DFT results

According to GGA-PBEsol, RbKRhF₆ (space group F4̄3m, no. 216) has a mean atomic volume of 16.5 A^3/atom.

At the PET-MAD-S 1.6+D3(BJ) (machine-learned potential) level, cubic SrSnO₃ (space group Pm3̄m, no. 221) (+2% uniaxial strain along [001]) shows a mean atomic volume of 13.4 A^3/atom. As measured, unstrained SrSnO3 (Pnma) has a volume of 13.07 Å³/atom (diffraction).

According to r2SCAN+rVV10, MoTe₄Br (space group P1̄, no. 2) (at 4 GPa) has a hole conductivity effective mass (directional harmonic mean) of 0.573 m₀.

According to GGA-PBEsol, AuGaSeTe (space group R3m, no. 160) has a density of states within about 0.2 eV of the Fermi energy of 0.189 states/eV per atom and an avg. Fermi velocity vF of 3.982 10⁵ m/s.

According to CHGNet 0.3.0+D3(BJ) (machine-learned potential), Cd₂Zn₃O₅ (space group R3m, no. 160) (+3% biaxial strain in the (10-10) plane) has a mean atomic volume of 14.1 A^3/atom.

At the GFN1-xTB (tight binding) level, Si3Ge7 (space group R3m) shows an elastic stiffness constant C44 of 32.83 GPa, a Poisson's ratio νH in the Hill approximation of 0.289, a Vickers hardness HV from an empirical formula of 5.410 GPa, a vL (polycrystal) of 5.387 km/s, a shear sound speed (polycrystalline) of 2.932 km/s and a Debye temperature from elastic constants of 339.4 K.

According to PW91, InBSb₂ (space group R3m, no. 160) has a density of states within about 0.2 eV of the Fermi energy of 0.180 states/eV per atom and an avg. Fermi velocity vF of 4.326 10⁵ m/s.

At the GGA-PBEsol level, ScVSi₂ (space group Pmc2₁, no. 26) (+3% uniaxial strain along [001]) shows a density of states within about 0.2 eV of the Fermi energy of 0.400 states/eV per atom, an E_strain of 5.620 meV/atom and a uniaxial tensile stress (negative in compression) of 3.948 GPa.

According to PBEsol+SOC, a two-dimensional (2D) nanosheet of HfTiS₂Se₂ has a density of states within about 0.2 eV of the Fermi energy of 0.107 states/eV per atom.

At the GGA-PBEsol level, CaGa₅ (space group P6̄m2, no. 187) shows a density of states within about 0.2 eV of the Fermi energy of 0.555 states/eV per atom.

According to MACE-MPA-0 (machine-learned potential), Pb₂ZnSe₃ (space group P3m1, no. 156) (remark: without LO-TO splitting) has an ω_max(Γ) of 187 cm⁻¹.

At the DFT-LDA level, SrMn₂As₂ (space group P3̄m1, no. 164) (+2% biaxial strain in the (0001) plane) (remark: not the ground state) shows a density of states within about 0.2 eV of the Fermi energy of 0.841 states/eV per atom, a spin polarization P close to the Fermi level of -9.54 % and a maximum site-projected spin moment of 2.289 Bohr magnetons. Experiment gives unstrained SrMn2As2 (trigonal CaAl2Si2-type, P-3m1) an ordered moment of 3.6 μB (for Mn, neutron diffraction).

According to r2SCAN meta-GGA, CdZn3SeTe3 (space group P3m1) has a formation energy of -0.58 eV/atom.

At the r2SCAN meta-GGA level, BaHI (space group P4/nmm, no. 129) (+1.12% shear strain between [100] and [001]) shows a hole conductivity effective mass (directional harmonic mean) of 0.729 m₀.

At the PBE+D3(BJ) level, bismoclite (BiOCl) shows a low-frequency dielectric constant of 40.0.

According to MACE-MPA-0+D3(BJ) (machine-learned potential), SnSi4C5 (space group I-4m2) has a K0 of 207 GPa.